DFT results

| Formula | Symmetry | System | expt. | Theory | Remark | Result |
|---|---|---|---|---|---|---|
| Sc3RhCo2Ge3 | Amm2 | (010) surface, 11.0 Å film | - | HISS | - | vacuum work function 3.46 eV |
| SrPt2CuGa | I-4m2 | palladium incorporated on the copper sublattice (PdCu), 1 in every 5 substituted | - | BEEF-vdW | doubtful: it includes the strain energy of another functional's geometry | ΔE_sub -0.03 eV |
| MgLa3In12 | P4/mmm | barium incorporated on the lanthanum sublattice (BaLa) (site 1 of 2), 1 in every 6 substituted | - | DFT-HSE06 | - | DOS within ~0.4 eV of EF 0.363 states/eV per atom |
| ZrSn3S8 | P3m1 | niobium incorporated on the tin sublattice (NbSn) (site 1 of 3), 1 in every 9 substituted | - | r2SCAN+D3(BJ) | doubtful | net spin magnetic moment per cell 0.249 μ_B; highest spin moment of any atom 0.113 μ_B |
| Ca4PtBiO | I4mm | neutral Ca-on-Bi antisite, 35-atom cell, from the pure elements | - | DFT-HSE06 | doubtful: it includes the strain energy of another functional's geometry | energy of formation 4.61 eV |
| NaO3Cl | P213 | (110) surface, 9.3 Å film | - | DFT-HSE06 | - | computed lowest direct bandgap 6.550 eV |
| (101) MgRu2Al3 surface | P4/mmm | 11.7 Å thick film | - | DFT-HSE06 | - | computed electronic band gap 0.00 eV |
| Zn3Al | P4/mmm | - | - | DFT-PBEsol | - | DOS within ~0.4 eV of EF 0.310 states/eV per atom |
| La2Pd4ZnAl3 | C222 | neutral zinc-on-aluminum antisite (ZnAl) (4-fold site), 30-atom supercell, referenced to the pure elements | - | r2SCAN+SOC | doubtful: it includes the strain energy of another functional's geometry | energy of formation 0.48 eV |
| scheelite-type yttrium orthovanadate | - | cadmium incorporated on the yttrium sublattice (Cd_Y), 1 in every 4 substituted | undoped YVO4 (zircon, I41/amd): band gap 3.8 eV (single crystal, optical absorption and reflectance) | DFT (LDA) | - | computed maximum bandgap in the neighbourhood of the Fermi energy 2.605 eV; computed energy of the lowest unoccupied state relative to the highest occupied state 0.000 eV |
| Ga3Al2N4P | Cm | magnesium incorporated on the aluminum sublattice (MgAl) (site 1 of 2), 1 in every 6 substituted | - | DFT-PBEsol | - | ΔE_sub 0.87 eV |
| CaLaCd2 | Fm-3m | - | - | DFT-r2SCAN | - | a 7.750 Å |
| Ca2LaTaN4 | Pmn21 | neutral tantalum monovacancy (VTa), 32-atom host supercell | - | ωB97X | - | computed maximum bandgap in the neighbourhood of the Fermi energy 5.682 eV; computed energy of the lowest unoccupied state relative to the highest occupied state 5.682 eV; net spin magnetic moment per cell 5 μ_B; highest spin moment of any atom 0.736 μ_B |
| SrCaAg2 | P4/mmm | - | - | DFT-r2SCAN | - | DOS within ~0.2 eV of EF 0.753 states/eV per atom; mean Fermi velocity ⟨vF⟩ 5.086 10⁵ m/s |
| Ag5SnP2Se8 | P1 | intermediate pair configuration | - | DFT-PBEsol | - | shortest Sn···Sn pair distance d_min 4.029 Å |
| Hf3Ti2S2Se8 | P3m1 | neutral Hf vacancy (site 3 of 3), 45-atom cell | - | rev-vdW-DF2 | - | computed energy of the lowest unoccupied state relative to the highest occupied state 0.000 eV |
| Ta2MoSi2C5 | P3m1 | neutral carbon-on-molybdenum antisite (CMo), 40-atom supercell, referenced to the pure elements | - | MACE-MPA-0 (machine-learned potential) | - | energy of formation 2.52 eV |
| (11-20) ZrCrAlC surface | P-6m2 | 4.6 Å thick film | - | BLYP | - | vacuum work function 2.64 eV |
| AgSnBi | R-3m | neutral native silver interstitial (Ag_i), 24-atom supercell, referenced to the pure elements | - | vdW-DF-cx | doubtful: it includes the strain energy of another functional's geometry | energy of formation -0.30 eV |
| ErAgW2O8 | C2/m | - | - | TASK | - | highest spin moment of any atom 2.897 μ_B |
| (010) Pd3Ag2Sn surface | Cmmm | 12.3 Å thick film | - | PET-OMat-S (machine-learned potential) | - | surface energy γ 1.10 J m⁻² |
| (110) TiGeO4 surface | C2/m | 10.5 Å thick film | - | DFT-r2SCAN | - | conduction band minimum below the vacuum level 4.72 eV |
| (100) SrRuNiSi2 surface | I-4m2 | 6.0 Å thick film | - | DFT-HSE06 | doubtful: it includes the strain energy of another functional's geometry | surface energy γ 1.54 J m⁻² |
| nickel(II) sulfate (NiSO4) | Cmcm | - | ordered moment 2.1 μB (CrVO4 type, for Ni, neutron diffraction) | r2SCAN+rVV10 | not the ground state | highest spin moment of any atom 1.733 μ_B |
| La3YGa4 | P4/mmm | neutral gallium-on-lanthanum antisite (GaLa) (8-fold site), 32-atom host supercell | - | DFT-r2SCAN | - | DOS within ~0.4 eV of EF 0.611 states/eV per atom |
| CuAlSeTe | Cc | sulfur incorporated on the tellurium sublattice (STe), 1 in every 10 substituted | - | r2SCAN-L | doubtful: it includes the strain energy of another functional's geometry | ΔE_sub -0.86 eV |
| Fe2PtPdNi4 | P4/mmm | neutral platinum monovacancy (VPt), 32-atom supercell, referenced to the pure elements | - | DFT-PBEsol | - | energy of formation 2.47 eV |
| RhGaSe3 | - | nanosheet | - | TASK | - | conduction band minimum below the vacuum level 4.53 eV |
| Mg2Pd8Zn | P4/mmm | - | - | DFT-HSE06 | - | formation energy -0.51 eV per atom |
| Sb2SeTe2 | P21/m | neutral antimony monovacancy (VSb) (next to 1 Se and 5 Te), 40-atom supercell, referenced to the pure elements | - | PET-OMat-S+D3(BJ) (machine-learned potential) | - | energy of formation 1.16 eV |
| RbK5AsBi | P-6m2 | - | - | DFT-r2SCAN | - | formation energy -0.45 eV per atom |
| Ta2WMo2S10 | Cm | - | - | HSE06+D3(BJ) | - | computed electronic band gap 0.00 eV |